{"formula": "silver copper sulfide", "sg": "Cmcm", "case": "(010)-oriented surface, thickness t = 13.4 Å", "xc": "PBEsol", "VBM depth below vacuum [eV]": 4.84}
{"formula": "rutile germanium dioxide", "case": "(100)-oriented surface, thickness t = 6.7 Å", "xc": "WC", "VBM depth below vacuum [eV]": 8.46}
{"formula": "ordered In0.75Ga0.25Te", "sg": "I-42m", "case": "(100)-oriented surface, thickness t = 4.1 Å", "xc": "PBE", "VBM depth below vacuum [eV]": 4.54}
{"formula": "GaAlO3", "sg": "R3c", "case": "(11-20) surface, 9.8 Å film", "xc": "vdW-DF", "VBM depth below vacuum [eV]": 7.19}
{"formula": "MoSe2", "case": "sheet", "xc": "HSE03", "VBM depth below vacuum [eV]": 5.64}
{"formula": "Bi1 Ge1 Sb1 Se4", "sg": "R3m", "case": "free-standing 2D crystal, 1-layer", "xc": "rev-vdW-DF2", "remark": "doubtful", "VBM depth below vacuum [eV]": 5.88}
{"formula": "As1 Ga2 In1 P2", "case": "thin film exposing the (100) face, film thickness ~8 Å, plane indexed on the ordered lattice, Sb replacing the outermost As atoms", "xc": "PBE", "VBM depth below vacuum [eV]": 4.96}
{"formula": "beta-silicon nitride", "case": "(0001)-oriented surface, thickness t = 5.8 Å", "xc": "HSE06", "VBM depth below vacuum [eV]": 7.03}
{"formula": "ordered Sn0.25Si0.25Ge0.5", "sg": "R3m", "case": "(11-20)-oriented surface, H-terminated 8.2 Å slab", "xc": "LDA", "VBM depth below vacuum [eV]": 4.66}
{"formula": "rutile (titanium dioxide)", "case": "(001)-oriented surface, thickness t = 5.9 Å", "xc": "HSEsol", "VBM depth below vacuum [eV]": 7.92, "lab value": "ionisation energy = 7.57 eV (single crystal, (001) face, UPS work function plus XPS valence-band edge)"}
{"formula": "Ga3Sb2P", "sg": "Imm2", "case": "(010) surface, 12.5 Å film", "xc": "PBE", "VBM depth below vacuum [eV]": 4.37}
{"formula": "aluminum nitride", "sg": "Fm-3m", "case": "(001)-oriented surface, thickness t = 8.1 Å", "xc": "HSE06", "VBM depth below vacuum [eV]": 5.62, "lab value": "AlN (P63mc): ionisation energy = 9.5 eV (air-exposed epitaxial film, unchanged after sputter and anneal, synchrotron ARUPS)"}
{"formula": "ordered YBiSe1.5Te1.5", "sg": "Cm", "case": "free-standing 2D crystal, 1-layer", "xc": "PBE+D3(BJ)", "remark": "doubtful", "VBM depth below vacuum [eV]": 5.09}
{"formula": "ordered Mg0.5Zn0.5O", "sg": "P3m1", "case": "(11-20)-oriented surface, thickness t = 8.2 Å", "xc": "HSE06@PBE", "VBM depth below vacuum [eV]": 7.21}
{"formula": "aluminum monoselenide", "sg": "C2/m", "case": "free-standing 2D crystal, 4 ML", "xc": "PBEsol+D3(BJ)", "VBM depth below vacuum [eV]": 4.88}
{"formula": "antimony selenide", "case": "Ge_Sb defect (6-fold site) in a sheet, Ge doping level: 6.25%", "xc": "PW91", "VBM depth below vacuum [eV]": 5.13}
{"formula": "Hg2 Te3 Zn1", "sg": "Imm2", "case": "(010)-oriented surface, thickness t = 13.3 Å", "xc": "r2SCAN", "VBM depth below vacuum [eV]": 5.17}
{"formula": "zinc-blende aluminum arsenide", "case": "(110)-oriented surface, thickness t = 22.3 Å", "xc": "HSE06@PBE", "VBM depth below vacuum [eV]": 5.73, "lab value": "AlAs (F-43m): ionisation energy = 6 eV"}
{"formula": "MoSeTe", "sg": "R3m", "case": "sheet, 2 layers", "xc": "LDA", "remark": "doubtful", "VBM depth below vacuum [eV]": 5.70}
{"formula": "β-BaCu2S2", "case": "(100)-oriented surface, thickness t = 7.7 Å", "xc": "PBE", "VBM depth below vacuum [eV]": 3.72}
{"formula": "As1 In3 Sb2", "sg": "I-4m2", "case": "(100)-oriented surface, thickness t = 4.5 Å", "xc": "r2SCAN", "VBM depth below vacuum [eV]": 5.00}
{"formula": "ordered GeS0.5Se0.5", "sg": "Pmc21", "case": "free-standing 2D crystal, 3 ML", "xc": "HSE06@PBE", "remark": "doubtful", "VBM depth below vacuum [eV]": 4.88, "lab value": "GeS0.5Se0.5 (alloy, Pnma): ionisation energy = 5.6 eV (XPS)"}
{"formula": "wurtzite indium phosphide", "case": "(10-10)-oriented surface, thickness t = 7.1 Å", "xc": "PBE+D3", "VBM depth below vacuum [eV]": 5.07, "lab value": "InP (F-43m): ionisation energy = 5.75 eV"}
{"formula": "ordered Zn0.5Hg0.5S0.5Te0.5", "sg": "R3m", "case": "(11-20)-oriented surface, thickness t = 6.5 Å", "xc": "PBE+D3", "VBM depth below vacuum [eV]": 5.34}